PBEsol gives Cs2AuCdI in P4/nmm (at 2 GPa) a volume of 36 Å³/atom.

PET-OMat-S (machine-learned potential) predicts that Al3P2As in Imm2 has a volume of 22 Å³/atom.

r2SCAN+D3(BJ) gives Pb2CdI6 in P-31m a volume of 41 Å³/atom.

r2SCAN+D3(BJ)-ATM predicts that BaSrAl4O8 in P-31m has a volume of 13 Å³/atom.

r²SCAN predicts that WPtCu in P4/nmm (+1% biaxial strain in the (110) plane) has a volume of 14 Å³/atom.

LDA gives CdZnTe2 in Cm a volume of 30 Å³/atom.

HSE06 predicts that Zr2TiNb6 in Fmmm (at 3 GPa) has a volume of 19 Å³/atom.

SevenNet-l3i5+D3(BJ) (machine-learned potential) predicts that LiSr2AsO in P4/mmm has a volume of 21 Å³/atom.

PET-OMAD-S (machine-learned potential) gives Hg5S4Te in I-4m2 a volume of 27 Å³/atom.

PBEsol predicts that CaSbO2Cl in P21/m (+1% biaxial strain in the (001) plane) has a volume of 19 Å³/atom.

PBEsol gives scheelite strontium tungstate in I41/a (+0.8% uniaxial strain along [110]) a volume of 14 Å³/atom.

GFN1-xTB (tight binding) gives ordered In0.5Al0.5P in P-4m2 (+3% biaxial strain in the (001) plane) a volume of 24 Å³/atom.

r²SCAN predicts that TiAl3-type Pd3In in I4/mmm (at 5 GPa) has a volume of 16 Å³/atom.

r2SCAN+rVV10 predicts that trigonal selenium (+0.75% uniaxial strain along [1-100]) (remark: doubtful: it relaxed to a cell whose proportions differ from the given one's by over 8%) has a volume of 27 Å³/atom. Experimentally, unstrained Se (P3221) has a volume of 27.10 Å³/atom (diffraction).

optB88-vdW gives ThSi2-type YSi2 in I41/amd (-1.5% biaxial strain in the (110) plane) a volume of 19 Å³/atom. When unstrained YSi2 (P6/mmm) is measured, the volume is 17.71 Å³/atom (diffraction).

r²SCAN predicts that ZrTaSi in P4/nmm has a volume of 18 Å³/atom.

mBEEF predicts that ordered Mg0.5Cd0.5Al2O4 in F-43m has a volume of 10 Å³/atom.

PBEsol gives bismuth diselenide in Ibam a volume of 27 Å³/atom.

HISS gives BaZn in Pm-3m a volume of 35 Å³/atom.

vdW-DF-cx predicts that Ba2AuCu in Fm-3m has a volume of 29 Å³/atom.

r2SCAN0 predicts that NaCd2AlSe3S in Cm has a volume of 26 Å³/atom.

PET-OMat-S+D3(BJ) (machine-learned potential) predicts that N2S3O2 in C2/c (remark: doubtful: it relaxed to a cell whose proportions differ from the given one's by over 8%) has a volume of 17 Å³/atom.

HSE06 predicts that ordered In0.6Al0.4As in R3m (at 1 GPa) has a volume of 26 Å³/atom.

SOGGA gives TaPd2 in Cmcm a volume of 15 Å³/atom. Measurements on TaPd2 (Immm) find a volume of 15.36 Å³/atom (diffraction).